* AuCu3-type YIn$_3$ in Pm-3m, (001) biaxial strain, ε$_∥$ = -4.5%, ε$_⊥$ = 0: LDA (remark: doubtful) average Fermi velocity 6.783 10⁵ m/s
* nickeline (nickel arsenide): WC (remark: doubtful) average Fermi velocity 5.396 10⁵ m/s
* D022 vanadium trialuminide in I4/mmm, [110] axis strained uniaxially by +3%: r²SCAN+D3(BJ)-ATM average Fermi velocity 2.207 10⁵ m/s, strain energy E$_s$ 11.84 meV/atom, longitudinal stress in uniaxial tension (+) or compression (−) 8.501 GPa
* Ag (elemental silver), under biaxial strain of -0.75% in the (001) plane: PBEsol average Fermi velocity 14.13 10⁵ m/s, direction-averaged ω$_p$ 9.204 eV, intraband plasma frequency ω$_p$ (E ∥ ab) 9.201 eV, Drude plasma frequency for light polarized along c 9.209 eV, orientation-averaged ρλ product 8.361 10⁻¹⁶ Ω m², in-plane ρλ product 8.380 10⁻¹⁶ Ω m² [experimental value: unstrained Ag (Fm-3m): plasma energy 9 eV (approximate, Drude plasma energy), plasma energy 9.01 eV (from infrared optical properties), plasma energy 9 eV]
* Ni3Ge in Pm-3m, on the lattice of Ni3Sn: LDA+SOC average Fermi velocity 1.261 10⁵ m/s, highest spin moment of any atom 0.000 μB
* Sn2CuIn in P-6m2: revPBE (remark: doubtful) average Fermi velocity 10.34 10⁵ m/s
* CsCl-type MgPd in Pm-3m, +2% biaxial strain in the (001) plane, other dimensions held: RPBE (remark: doubtful) average Fermi velocity 6.437 10⁵ m/s, strain energy E$_s$ 6.314 meV/atom
* NiAgIr$_2$ in P4/mmm: r2SCAN (remark: doubtful) average Fermi velocity 3.120 10⁵ m/s
* CsCl-type IrAl: r2SCAN average Fermi velocity 5.069 10⁵ m/s, direction-averaged ω$_p$ 4.338 eV, orientation-averaged ρλ product 24.28 10⁻¹⁶ Ω m²
* L12 YPt$_3$ in Pm-3m: PBE+SOC (remark: doubtful) average Fermi velocity 3.832 10⁵ m/s
* L12 TiPd3 in Pm-3m, -0.8% uniaxial strain along [001]: r2SCAN average Fermi velocity 2.696 10⁵ m/s, direction-averaged ω$_p$ 2.677 eV, intraband plasma frequency ω$_p$ (E ∥ ab) 2.695 eV, Drude plasma frequency for light polarized along c 2.641 eV, orientation-averaged ρλ product 31.62 10⁻¹⁶ Ω m², in-plane ρλ product 31.92 10⁻¹⁶ Ω m²
* hexagonal close-packed rhenium, under 10 GPa: PBEsol (remark: doubtful) average Fermi velocity 5.336 10⁵ m/s
* B2 PdCu, under 20 GPa: PBEsol average Fermi velocity 3.814 10⁵ m/s, direction-averaged ω$_p$ 6.482 eV, orientation-averaged ρλ product 7.622 10⁻¹⁶ Ω m²
* CuCd in P4/mmm, lattice fixed to that of PdCd: MS2 (remark: doubtful) average Fermi velocity 13.66 10⁵ m/s
* B2 ruthenium aluminide: PBE (remark: doubtful) average Fermi velocity 5.376 10⁵ m/s
* RuSi (ruthenium monosilicide) in P6$_3$/mmc: PBEsol (remark: doubtful) average Fermi velocity 2.434 10⁵ m/s